Calculated properties

Ag2HgGeTe4 in No. 82, cadmium on the silver site (site 1 of 2), on 1 of 8 sublattice sites; HSE06 hybrid DFT; theoretical width of the largest electronic gap close to E_F: 0.342 eV; theoretical ε(lowest unoccupied) − ε(highest occupied): 0.000 eV
BaZrO3 in No. 74; HISS (remark: doubtful); theoretical width of the largest electronic gap close to E_F: 5.552 eV; theoretical ε(lowest unoccupied) − ε(highest occupied): 5.552 eV; vs experiment: BaZrO3 (cubic perovskite, Pm-3m): band gap 5.3 eV
Mg4AlTaO8 in No. 216, hafnium on the tantalum site, on 1 of 4 sublattice sites; HSE06 hybrid DFT; theoretical width of the largest electronic gap close to E_F: 6.147 eV; theoretical ε(lowest unoccupied) − ε(highest occupied): 0.000 eV; total spin moment per cell: 0.986 μB; largest local spin magnetic moment μ_spin: 0.053 μB
Al5Sb3Te3 in No. 25, neutral tellurium-on-antimony antisite defect (site 2 of 2), 44-site supercell; PBEsol+D3(BJ); theoretical width of the largest electronic gap close to E_F: 0.700 eV; theoretical ε(lowest unoccupied) − ε(highest occupied): 0.000 eV
chalcopyrite AgAlS2, scandium on the silver site, on 1 of 8 sublattice sites; r2SCAN50 (remark: doubtful: the moment doesn't fit the electron count, so bands are partly filled on this k-mesh); theoretical width of the largest electronic gap close to E_F: 2.433 eV; theoretical ε(lowest unoccupied) − ε(highest occupied): 0.000 eV; total spin moment per cell: 1.75 μB; largest local spin magnetic moment μ_spin: 0.883 μB; vs experiment: undoped AgAlS2 (chalcopyrite, I-42d): band gap 3.13 eV
PbCdSnS3 in P3m1, neutral Cd-on-Sn antisite, 24-atom cell; SCAN; theoretical width of the largest electronic gap close to E_F: 0.446 eV; theoretical ε(lowest unoccupied) − ε(highest occupied): 0.446 eV
CsCd4P3 in No. 123, neutral hydrogen interstitial, 32-site supercell; HSE06 hybrid DFT; theoretical width of the largest electronic gap close to E_F: 1.147 eV; theoretical ε(lowest unoccupied) − ε(highest occupied): 0.000 eV
Al6P3AsSb2 in No. 6; PBEsol0; theoretical width of the largest electronic gap close to E_F: 1.966 eV; theoretical ε(lowest unoccupied) − ε(highest occupied): 1.966 eV
NaAgC2N2 in No. 166, gold on the silver site, on 1 of 4 sublattice sites; HSE06 hybrid DFT; theoretical width of the largest electronic gap close to E_F: 3.480 eV; theoretical ε(lowest unoccupied) − ε(highest occupied): 3.480 eV
ReGe5N6O3 in P1, far pair; PBE0 (remark: doubtful); theoretical width of the largest electronic gap close to E_F: 2.323 eV
Mn2V2O7 in No. 2; HSE12; theoretical width of the largest electronic gap close to E_F: 2.134 eV; theoretical ε(lowest unoccupied) − ε(highest occupied): 2.134 eV; largest local spin magnetic moment μ_spin: 4.535 μB; vs experiment: Mn2V2O7 (alpha, triclinic, P-1): ordered moment 5.19 μB (single crystal, for Mn, 4 K, single-crystal neutron diffraction refinement); Mn2V2O7 (beta, monoclinic thortveitite-like, C2/m): band gap 1.75 eV (powder, UV-vis diffuse reflectance)
CdZn3O4 in No. 6, yttrium on the zinc site (site 2 of 3), on 1 of 12 sublattice sites; BLYP; theoretical width of the largest electronic gap close to E_F: 0.628 eV; theoretical ε(lowest unoccupied) − ε(highest occupied): 0.000 eV; vs experiment: CdZn3O4 (alloy, P63mc): band gap 2.46 eV (film, near-band-edge luminescence)
Ba4Bi2S in No. 12; PBE0; theoretical width of the largest electronic gap close to E_F: 1.432 eV; theoretical ε(lowest unoccupied) − ε(highest occupied): 1.432 eV
Ga7P2As4Sb in No. 8; HSE06 hybrid DFT; theoretical width of the largest electronic gap close to E_F: 0.425 eV; theoretical ε(lowest unoccupied) − ε(highest occupied): 0.425 eV
Ba3SiO5 in No. 140, lithium on the silicon site, on 1 of 4 sublattice sites; HSE06 hybrid DFT (remark: doubtful: the moment doesn't fit the electron count, so bands are partly filled on this k-mesh); theoretical width of the largest electronic gap close to E_F: 2.975 eV; theoretical ε(lowest unoccupied) − ε(highest occupied): 0.000 eV; total spin moment per cell: 2 μB; largest local spin magnetic moment μ_spin: 0.422 μB
Ag4Cl3Br in No. 121, tellurium on the chlorine site (site 2 of 2), on 1 of 12 sublattice sites; HSE06 hybrid DFT; theoretical width of the largest electronic gap close to E_F: 1.591 eV; theoretical ε(lowest unoccupied) − ε(highest occupied): 0.000 eV; largest local spin magnetic moment μ_spin: 0.343 μB
SrCuInS3 in Cmcm, Br substituting for S (5-fold site), 1 in 18; HSE06 hybrid DFT; theoretical width of the largest electronic gap close to E_F: 1.340 eV; theoretical ε(lowest unoccupied) − ε(highest occupied): 0.000 eV
Rb2ScInCl6 in No. 148, neutral chlorine interstitial, 30-site supercell; r2SCAN meta-GGA; theoretical width of the largest electronic gap close to E_F: 1.593 eV; theoretical ε(lowest unoccupied) − ε(highest occupied): 0.889 eV
RbK2I3 in No. 164, neutral rubidium-on-potassium antisite defect, 24-site supercell; DFT-LDA; theoretical width of the largest electronic gap close to E_F: 3.820 eV; theoretical ε(lowest unoccupied) − ε(highest occupied): 3.820 eV
ScCu4In3O8 in P2/m, S substituting for O (site 2 of 4), 1 in 16; r2SCAN meta-GGA; theoretical width of the largest electronic gap close to E_F: 0.761 eV; theoretical ε(lowest unoccupied) − ε(highest occupied): 0.761 eV
Mg3ZnO4 in No. 44, neutral magnesium-on-zinc antisite defect, 32-site supercell; RS-DDH; theoretical width of the largest electronic gap close to E_F: 5.687 eV; theoretical ε(lowest unoccupied) − ε(highest occupied): 5.687 eV
brownmillerite-type Ca2Al2O5, cadmium on the aluminum site (4-fold site), on 1 of 8 sublattice sites; HSE06 hybrid DFT; theoretical width of the largest electronic gap close to E_F: 3.947 eV; theoretical ε(lowest unoccupied) − ε(highest occupied): 0.136 eV; total spin moment per cell: 1 μB; largest local spin magnetic moment μ_spin: 0.256 μB
GaAl5PAs5 in Pmm2, neutral Al-on-As antisite (site 5 of 5), 24-atom cell; HSE06 hybrid DFT (remark: doubtful: a hybrid seldom loses a moment, so this one has probably kept a false state from its start); theoretical width of the largest electronic gap close to E_F: 0.688 eV; theoretical ε(lowest unoccupied) − ε(highest occupied): 0.000 eV; total spin moment per cell: 0.000 μB; largest local spin magnetic moment μ_spin: 0.000 μB
LiNbO3-type ZnSnO3 in R3c; DD-RSH-CAM; theoretical width of the largest electronic gap close to E_F: 4.540 eV; theoretical ε(lowest unoccupied) − ε(highest occupied): 4.540 eV; vs experiment: band gap 3.4 eV
Ca4PdN2 in No. 63, barium on the calcium site (4-fold site), on 1 of 16 sublattice sites; WC; theoretical width of the largest electronic gap close to E_F: 0.504 eV; theoretical ε(lowest unoccupied) − ε(highest occupied): 0.504 eV
Sb4Se3Te3, tin on the antimony site (site 1 of 4) in a sheet, x_Sn = 12.5%; HSE06 hybrid DFT (remark: doubtful); theoretical width of the largest electronic gap close to E_F: 0.473 eV; total spin moment per cell: 0.500 μB; largest local spin magnetic moment μ_spin: 0.090 μB
Mo5S3Se7 in No. 8, neutral molybdenum vacancy defect (site 5 of 5), 45-site supercell; HSE06+D3(BJ) (remark: doubtful: a hybrid seldom loses a moment, so this one has probably kept a false state from its start); theoretical width of the largest electronic gap close to E_F: 0.475 eV; total spin moment per cell: 0.000 μB; largest local spin magnetic moment μ_spin: 0.234 μB
zinc-blende BP; DFT (PBEsol); theoretical width of the largest electronic gap close to E_F: 1.117 eV; theoretical ε(lowest unoccupied) − ε(highest occupied): 1.117 eV; vs experiment: band gap 2.0 eV (adamantine, 300 K)
In4Al3N7 in No. 119, lead on the indium site (site 1 of 2), x_Pb = 12.5%; HSE06 hybrid DFT; theoretical width of the largest electronic gap close to E_F: 1.080 eV; theoretical ε(lowest unoccupied) − ε(highest occupied): 0.000 eV
wolframite-type GaTaO4 in P2/c, Pt substituting for Ga, 25% Pt; HSE06 hybrid DFT; theoretical width of the largest electronic gap close to E_F: 1.374 eV; theoretical ε(lowest unoccupied) − ε(highest occupied): 1.323 eV; total spin moment per cell: 1 μB; largest local spin magnetic moment μ_spin: 0.579 μB; vs experiment: undoped GaTaO4 (P2/c): band gap 4.61 eV (powder, diffuse reflectance)
Mg2HgSe3 in No. 9, cadmium on the mercury site, on 1 of 6 sublattice sites; r2SCAN meta-GGA; theoretical width of the largest electronic gap close to E_F: 1.821 eV; theoretical ε(lowest unoccupied) − ε(highest occupied): 1.821 eV
SnHg3S4 in I-42m, In substituting for Sn, 1 in 4; HSE06 hybrid DFT; theoretical width of the largest electronic gap close to E_F: 0.594 eV; theoretical ε(lowest unoccupied) − ε(highest occupied): 0.000 eV